DFT results

LAK run on MgZn2S2Se (space group P3m1) finished: mean electron mass = 0.22 electron masses
PET-OMat-S (machine-learned potential) run on GaAlNP (space group P3m1) finished: volume = 15.9 Å³ per atom
PBE+D3(BJ) run on W2Mo2Se7Te (space group P3m1), -4.5% biaxial strain in the (0001) plane finished: volume = 18.9 Å³ per atom
MEAM (force field) run on wurtzite SiC, (10-10)-plane biaxial strain: +2.4%, cell clamped out of plane finished: lowest optical phonon at the zone centre (negative if imaginary) = 269.7 cm⁻¹
DFT-PBEsol run on ordered NaSbTe0.5Se1.5 (space group Pm), (001) plane strained biaxially by -3% (remark: doubtful) finished: mean electronic relative permittivity = 13.51, long-wavelength refractive index (mean over directions) = 3.675
DFT-PBEsol run on Cs3BiSbBr9 (space group P3m1) finished: volume = 37.4 Å³ per atom
PET-OMat-S (machine-learned potential) run on TaTiRu3Co3 (space group P4mm), (001) plane strained biaxially by -1% finished: volume = 13.1 Å³ per atom
optB88-vdW run on ordered Pb3Hg0.5Zn0.5S4 (space group P2/m) finished: hole mass (harmonic mean over directions) = 0.467 m_e
DFT-PBEsol run on HfMoO5 (space group C2/m), -2.4% [100] uniaxial strain (remark: without LO-TO splitting) finished: top optical phonon = 967 cm⁻¹
DFT-PBEsol run on TaNbO5 (space group Pm), (001) plane strained biaxially by -0.75% finished: longest distance from Nb to its first shell of neighbours = 2.249 Å, strain normal to the (001) plane = 0.514 %
PBE+D3 run on LuF3 (space group P-3m1) finished: lowest optical phonon at the zone centre (negative if imaginary) = 130.1 cm⁻¹
DFT-PBE run on MnFePtNi (space group Pmmm) finished: net moment = 1.80 μB per atom
rSCAN run on ZrSi3Ge4 (space group P3m1) (remark: doubtful: it includes the strain energy of another functional's geometry) finished: energy of formation = 0.13 eV per atom
DFT-r2SCAN run on Pd3Mg (space group I4/mmm), cell parameters taken from Pd3Tl finished: density of states within about 0.2 eV of the Fermi level = 0.878 states/eV per atom
HSE06@PBE run on ZrS2, sheet finished: ionization potential = 7.02 eV
CHGNet 0.3.0 (machine-learned potential) run on B20 FeSi, +0.8% [001] uniaxial strain finished: energy relative to the unstrained cell = 0.153 meV/atom, uniaxial stress, positive in tension = 0.414 GPa
DFT-PBEsol run on BaHgF4 (space group R-3m) finished: computed band gap = 2.20 eV
DFT-r2SCAN run on cubic Na3SbSe4 (space group I-43m) finished: volume = 26.3 Å³ per atom [lab value: volume 26.38 Å³/atom (diffraction)]
DFT-PBEsol run on Ti2V2CN (space group I-4m2) finished: volume = 11.7 Å³ per atom
GW (G0W0@PBE) run on ordered W0.5Mo0.5S2 (space group P-6m2), external pressure of 2 GPa finished: computed band gap = 1.13 eV [lab value: W0.5Mo0.5S2 (alloy, P63/mmc) at ambient pressure: band gap 1.4 eV (photoluminescence at ambient conditions)]
DFT (LDA) run on Cu15Al4 (space group P4/mmm), (001) plane strained biaxially by -3% finished: density of states within about 0.4 eV of the Fermi level = 0.292 states/eV per atom
GW (G0W0@PBEsol) run on cubic Cs3Sb, +2.4% [110] uniaxial strain finished: computed band gap = 1.58 eV [lab value: unstrained Cs3Sb (DO3, Fm-3m): band gap 1.6 eV]
PW91 run on B20 NiSi (space group P213), (001) plane strained biaxially by -1.2% finished: density of states within about 0.2 eV of the Fermi level = 0.327 states/eV per atom
DFT-PBE run on Si2GeSn (space group P-4m2), +2.4% biaxial strain in the (001) plane, other dimensions held finished: lowest optical phonon at the zone centre (negative if imaginary) = 84.98 cm⁻¹